Computed values

Crystal	Space group	System	Method	Remark	Formation enthalpy [eV per atom]	measured
CsAuSe	Cmcm	-	PBEsol	-	-0.72	-
SnBiSbSe4	R3m	-	rVV10	-	-0.36	-
ordered AgIn₀.₅Al₀.₅O₂	P1̄, triclinic	P1̄ atomic arrangement	LDA	-	-1.77	-
Li₃RuNi₃O₈	R3̄m, rhombohedral	-	PBEsol	doubtful: it includes the strain energy of another functional's geometry	-1.22	-
In5Ga3P3Sb5	Pm	-	PET-OMAD-S (machine-learned potential)	-	-0.10	-
ordered In₀.₁₂₅Ga₀.₆₂₅Al₀.₂₅P	Cm, monoclinic	-	PBE	-	-0.47	-
KLaTi₂O₆	Amm2, orthorhombic	-	PBE	-	-3.03	-
Heusler Ni₂MnSb	-	-	r2SCAN	doubtful: it includes the strain energy of another functional's geometry	-0.22	-
ReSSe	P-6m2	-	optB88-vdW	-	-0.27	-
PtCoNi₆	R3̄m, rhombohedral	-	PBEsol	-	0.09	-
TiMoNi₂Si₂	Pmc2₁, orthorhombic	-	LDA	doubtful: it includes the strain energy of another functional's geometry	-0.76	-
pyrite-type ZnSe2	Pa-3	-	PBE+D3(BJ)	-	-0.34	-
TaRuIrCo	Pmmm, orthorhombic	-	PET-OMat-S (machine-learned potential)	-	-0.38	-
Nb₂MoVO₈	Cmm2, orthorhombic	-	PBE	not the ground state; doubtful: it includes the strain energy of another functional's geometry	-2.27	-
ordered KBeAs₀.₅Sb₀.₅	P6̄m2, hexagonal	-	LDA	-	-0.31	-
ordered MoS₀.₅Se₁.₅	P3̄m1, trigonal	5% unlike-species pairs, P3̄m1 ordering	PBE+D3(BJ)	-	-0.75	-
Ta2WCN2	P3m1	-	SevenNet-l3i5 (machine-learned potential)	-	-0.59	-
Ag₃Ni₃Sn₂	P6̄m2, hexagonal	-	MACE-MPA-0 (machine-learned potential)	-	0.06	-
ScY₂AlO₆	P6̄m2, hexagonal	-	r²SCAN+rVV10	-	-3.74	-
GaSb	P4/mmm, tetragonal	-	PBE+D3(BJ)	-	0.12	GaSb (F-43m): formation enthalpy = -42 kJ/mol (298 K, thermochemical tables)
SrPbY4O8	Amm2	-	PBE	-	-3.03	-
BaHfO2	R3m	-	LDA	doubtful: it includes the strain energy of another functional's geometry	-2.52	-
ordered Sc₀.₂₅Ga₀.₅Al₀.₂₅N	P4̄2m, tetragonal	-	PBE	-	-0.92	-
NbMoSe₂S₂	P6̄m2, hexagonal	-	PET-OMAD-S (machine-learned potential)	doubtful: it includes the strain energy of another functional's geometry	-0.91	-
SnO	F-43m	-	PBE	doubtful: it includes the strain energy of another functional's geometry	-0.80	SnO (P4/nmm): formation enthalpy = -67.7 kcal/mol (291 K)
B₄N₃P	P6̄m2, hexagonal	-	PET-MAD-S 1.6 (machine-learned potential)	doubtful: it includes the strain energy of another functional's geometry	-0.32	-
Ge₂Ga₂O₅	P3̄m1, trigonal	-	r2SCAN	doubtful: it includes the strain energy of another functional's geometry	-1.21	-
PdSi	P2₁3, cubic	-	revPBE	doubtful: it includes the strain energy of another functional's geometry	-0.33	PdSi (Pnma): formation enthalpy = -54 kJ/mol
AlGa₂SbAs₂	P3m1, trigonal	-	r2SCAN	doubtful: it includes the strain energy of another functional's geometry	-0.40	-
Sc₅YN₆	C2/m, monoclinic	-	RPBE	doubtful: it includes the strain energy of another functional's geometry	-1.65	-
ordered TiSi₀.₅Ge₁.₅	C222₁, orthorhombic	-	PBE	-	-0.42	-
Zr₃S₂Se₄	P3̄m1, trigonal	-	LDA	doubtful: it includes the strain energy of another functional's geometry	-1.45	-